Calculations on Ta2O5 (tantalum(V) oxide) [#25] (applied [100]–[001] shear of +4.5%) with DFT-PBE yield a computed bandgap energy of 1.93 eV. Experiment gives unstrained Ta2O5 (phase not stated) a band gap of 4.2 eV (300 K).
With PW91, we obtain for hcp metallic silver [#194] (remark: doubtful) an average Fermi velocity of 13.60 10⁵ m/s.
With WC, we obtain for cubic tungstic oxide (+1.6% strain along the [001] axis, no transverse cell relaxation) an energy relative to the unstrained structure of 6.974 meV/atom and an applied uniaxial stress (σ > 0 for tension) of 9.748 GPa.
With DFT-PBE, we obtain for Fe2Co3Ni2 [#107] (ε_[110] = +3.6%, uniaxial) a mean transverse strain ε_trans of -1.406 %.
Calculations on Al2SeS [P3m1] with PBE+D3(BJ) yield a mass density of 2.992 g cm⁻³, a nearest-neighbor distance averaged over all atoms of 2.382 angstrom, a cell parameter a of 3.637 angstrom, a unit-cell parameter c of 31.97 angstrom and an average distance from the Al site to its 4 nearest neighbors of 2.428 angstrom.
With DFT-PBEsol, we obtain for Ni2InBi [Pmm2] (at 4 GPa) an average volume per atom of 16.7 Å³ per atom.
Calculations on HfPtS2Se2 [#6] (applied [010]–[100] shear of +4.5%) with GW (G0W0 from PBE) yield a computed minimum direct energy gap of 1.348 eV.
With DFT-PBEsol, we obtain for cubic lead zirconium oxide (remark: without LO-TO splitting) an ω_max(Γ) of 556 cm^-1.
With DFT-PBEsol, we obtain for Sn3SiGe4 [Cm] a shortest Ge–neighbor distance in the first coordination shell of 2.474 angstrom and a first-shell Ge bond distance (max.) of 2.649 angstrom.
Calculations on brannerite-type zinc metavanadate with WC yield a computed bandgap energy of 2.22 eV. As measured, it has a band gap of 2.09 eV (powder, diffuse reflectance).
With DFT-PBEsol, we obtain for TaWCN [R3m] a formation energy of -0.44 eV atom⁻¹.
Calculations on InScO3 [#221] (lattice fixed to that of InAlO3) with DFT-PBEsol yield a D(E) averaged from about 0.2 eV below to about 0.2 eV above E_F of 0.324 states/eV per atom.
Calculations on SnGeSi2O8 [#35] with DFT-r2SCAN yield a computed bandgap energy of 3.18 eV.
With LAK, we obtain for WAl5 [#182] (ε_[0001] = +1.6%, uniaxial) a D(E) averaged from about 0.4 eV below to about 0.4 eV above E_F of 0.171 states/eV per atom, an energy relative to the unstrained structure of 3.400 meV/atom and an applied uniaxial stress (σ > 0 for tension) of 4.421 GPa.
Calculations on ScGa2AlO6 [R3] (-1.5% biaxial strain in the (0001) plane) with DFT-PBEsol (remark: without LO-TO splitting) yield an ω_max(Γ) of 693 cm^-1.
Calculations on V2Se8I [#97] (lattice fixed to that of Ta2Se8I) with DFT-PBE yield a nearest-neighbor distance averaged over all atoms of 2.489 angstrom and an average distance from the V site to its 8 nearest neighbors of 2.592 angstrom.